PBEsol+DMFT run on Co2ZrGe2 [I4/mmm] finished: largest lasting moment of a d shell in the paramagnet = 0.198 μB, largest instantaneous moment of a d shell = 1.392 μB, mass enhancement of the quasiparticles = 1.325
DFT (PBEsol) run on tetragonal chromium molybdenum boride CrMoB [P4/nbm], superlattice period 2 + 2 finished: density of states within about 0.4 eV of the Fermi level = 0.756 states/eV per atom, shear modulus (Hill average) = 167.0 GPa, Young's modulus (Hill average) = 423.6 GPa, Poisson's ratio (Hill average) = 0.269, longitudinal speed of sound in a polycrystal = 7.967 km/s, transverse speed of sound in a polycrystal = 4.482 km/s
r2SCAN meta-GGA run on rhombohedral intermetallic BaLa2Fe [R3m] finished: theoretical band gap = 0.00 eV
r2SCAN meta-GGA run on tetragonal intermetallic Ti4Ag [I4/mmm] finished: density = 5.784 g/cm³, mean distance to the nearest neighbour = 2.851 Å, lattice constant a = 2.911 Å, lattice constant c = 20.29 Å, mean distance from Ti to its 12 nearest neighbours = 2.893 Å
optB88-vdW run on ZrSe2 [R3m] finished: theoretical band gap = 0.00 eV [experiment: ZrSe2 (1T, P-3m1): band gap 1.1 eV]
r2SCAN meta-GGA run on LaAsTe [Pnma] finished: volume = 29.2 Å³ per atom [experiment: volume 28.05 Å³/atom (153 K, diffraction)]
OFR2 run on orthorhombic intermetallic Au2Ga [Pnma] (remark: doubtful: the cells may differ in a second way, such as a distortion that only some of them made, so their differences needn't come from the stated change) finished: density of states within about 0.4 eV of the Fermi level = 0.267 states/eV per atom
WC run on tetragonal intermetallic V5Pd [P4/mmm] finished: theoretical band gap = 0.00 eV
rVV10 run on ZrNb2Cd [P42/mmc] finished: density of states within about 0.4 eV of the Fermi level = 1.200 states/eV per atom
DFT (PBEsol) run on orthorhombic Ge2SnPbC2 [Imm2], superlattice period 1 + 1 (remark: doubtful: the cells may differ in a second way, such as a distortion that only some of them made, so their differences needn't come from the stated change) finished: density of states within about 0.4 eV of the Fermi level = 0.270 states/eV per atom
r2SCAN meta-GGA run on orthorhombic BaSrCaSnO [Pmmm], superlattice period 1 + 1 finished: theoretical band gap = 0.00 eV
HSE06 hybrid DFT run on monoclinic niobium selenide Nb2Se3 [P2_1/m] finished: theoretical band gap = 0.00 eV [experiment: band gap 0 eV (a metal, no gap)]
PET-MAD-S 1.6 (machine-learned potential) run on monoclinic intermetallic Sr2AgMg [P2_1/m] finished: volume = 35.2 Å³ per atom
PET-OMAD-S (machine-learned potential) run on orthorhombic Ca2Al2Ga2SnGe [Cmm2], superlattice period 2 + 2 finished: energy of formation = -0.31 eV per atom
r2SCAN meta-GGA run on orthorhombic manganese nitride Mn2N [Pnnm] finished: net moment = 1.58 μB per atom
DFT (PBEsol) run on orthorhombic intermetallic RuCo [Pmma] finished: lattice constant a = 4.067 Å, lattice constant b = 2.612 Å, lattice constant c = 4.411 Å, density = 11.34 g/cm³, mean distance to the nearest neighbour = 2.490 Å, mean distance from Ru to its 12 nearest neighbours = 2.557 Å
DFT (PBEsol) run on Ga2AlInPAs3 [Pm], 3 + 3 superlattice finished: mean electron mass = 0.05 electron masses
r2SCAN meta-GGA run on monoclinic SrCaGe2N2 [P2_1/m], superlattice period 2 + 2 finished: elastic Debye temperature = 394.6 K
EV93 run on MoV4 [I4/m] finished: density of states within about 0.4 eV of the Fermi level = 1.347 states/eV per atom
r2SCAN meta-GGA run on trigonal intermetallic Au2In2Bi [P-3m1] finished: density = 10.99 g/cm³, mean distance to the nearest neighbour = 2.834 Å, lattice constant a = 4.583 Å, lattice constant c = 6.914 Å, mean distance from Bi to its 6 nearest neighbours = 3.096 Å
PET-OMat-S (machine-learned potential) run on monoclinic intermetallic Ba4Cu3Ag3 [P2/m], superlattice period 1 + 1 finished: shear modulus (Hill average) = 11.65 GPa, Young's modulus (Hill average) = 30.24 GPa, Poisson's ratio (Hill average) = 0.298, longitudinal speed of sound in a polycrystal = 2.715 km/s, transverse speed of sound in a polycrystal = 1.455 km/s, elastic Debye temperature = 152.2 K
PBEsol+SOC run on tetragonal manganese cobalt aluminum germanide Mn2Co4AlGe [P4/mmm], superlattice period 1 + 1 finished: density of states within about 0.4 eV of the Fermi level = 0.485 states/eV per atom, largest spin moment on one atom = 2.803 μB, largest orbital moment on one atom, in size = 0.021 μB
r2SCAN meta-GGA run on tetragonal intermetallic Fe4Pt6CoNi [P4/mmm], superlattice period 1 + 1 finished: net moment = 1.49 μB per atom
TASK run on RbCuC2 [P4/mmm] finished: theoretical band gap = 2.52 eV
r2SCAN meta-GGA run on monoclinic La2CoNiCu2Si4 [P2_1/m], superlattice period 2 + 2 finished: density = 6.407 g/cm³, mean distance to the nearest neighbour = 2.517 Å, lattice constant a = 8.236 Å, lattice constant b = 4.114 Å, lattice constant c = 9.713 Å, β of the conventional cell = 90.04 °
DFT (PBEsol) run on LaAuO2 [P2/c] finished: volume = 17.8 Å³ per atom
PET-OMat-S (machine-learned potential) run on tetragonal intermetallic LaCoIn2Bi [P4/mmm] finished: energy of formation = -0.37 eV per atom
rSCAN run on orthorhombic strontium lithium copper oxide SrLiCuO2 [Imma], superlattice period 1 + 1 finished: theoretical band gap = 2.25 eV
GFN1-xTB (tight binding) run on tetragonal Si2SnGe [P-4m2], superlattice period 2 + 2 finished: bulk modulus = 71 GPa
HSE06+D3 run on CaMgSbI, sheet finished: theoretical smallest direct gap = 2.743 eV
DFT (PBEsol) run on Cu10AlIn [P-62m], 1 + 1 superlattice finished: volume = 12.3 Å³ per atom
r2SCAN+D4 run on trigonal Na2Cu2BrClI2 [P3m1], superlattice period 1 + 1 finished: mean electron mass = 0.26 electron masses